Computed values

DFT-LDA predicts that 2H-tungsten(IV) selenide (ε_biax = -1% in the (0001) plane) (remark: without LO-TO splitting) has a maximum zone-center phonon frequency (no LO-TO splitting) of 313 cm^-1. In the lab, unstrained WSe2 (P63/mmc) shows a highest zone-centre phonon of 310 cm⁻¹ (resonant Raman scattering).
PET-OMat-S (machine-learned potential) predicts that CuIn2P (Cmcm) (remark: without LO-TO splitting) has a maximum zone-center phonon frequency (no LO-TO splitting) of 367 cm^-1.
GGA-PBE gives cubic lead titanium oxide (Pm-3m) (remark: without LO-TO splitting) a maximum zone-center phonon frequency (no LO-TO splitting) of 463 cm^-1. Experimentally, PbTiO3 (tetragonal perovskite, P4mm) has a highest zone-centre phonon of 626.8 cm⁻¹ (ceramic, 300 K, unpolarised Raman).
DFT-LDA gives 4H-germanium (sheared by +2.25% between the [1-100] and [0001] axes) (remark: without LO-TO splitting) a maximum zone-center phonon frequency (no LO-TO splitting) of 297 cm^-1. When unstrained Ge (diamond, Fd-3m) is measured, the highest zone-centre phonon is 300.7 cm⁻¹ (single crystal, 298 K, Raman scattering).
SevenNet-l3i5 (machine-learned potential) predicts that lithium aluminum disulfide (LiAlS2) (P3m1) (remark: without LO-TO splitting) has a maximum zone-center phonon frequency (no LO-TO splitting) of 578 cm^-1.
r²SCAN predicts that PtZrSi (F-43m) (remark: without LO-TO splitting) has a maximum zone-center phonon frequency (no LO-TO splitting) of 264 cm^-1.
GGA-PBE gives zinc silicon nitride (ZnSiN2) (P3m1) (ε_biax = +2.4% in the (0001) plane) (remark: without LO-TO splitting) a maximum zone-center phonon frequency (no LO-TO splitting) of 960 cm^-1.
MACE-MPA-0 (machine-learned potential) predicts that Sr2ZrPbO6 (P4/mmm) (remark: without LO-TO splitting) has a maximum zone-center phonon frequency (no LO-TO splitting) of 701 cm^-1.
MACE-MPA-0 (machine-learned potential) gives AlAuCa2O4 (P4/mmm) (remark: without LO-TO splitting) a maximum zone-center phonon frequency (no LO-TO splitting) of 687 cm^-1.
PET-MAD-S 1.6 (machine-learned potential) gives HfZr2V2N5 (R-3m) (remark: without LO-TO splitting) a maximum zone-center phonon frequency (no LO-TO splitting) of 615 cm^-1.
PET-OMat-S (machine-learned potential) gives CuRu (Pm-3m) (in the NiCu lattice) (remark: without LO-TO splitting) a maximum zone-center phonon frequency (no LO-TO splitting) of 329 cm^-1.
optB88-vdW gives WC-type molybdenum monophosphide (ε_biax = +2.4% in the (0001) plane) (remark: without LO-TO splitting) a maximum zone-center phonon frequency (no LO-TO splitting) of 381 cm^-1. Measurements on unstrained MoP (P-6m2) find a highest zone-centre phonon of 409 cm⁻¹ (single crystal, Raman at room temperature).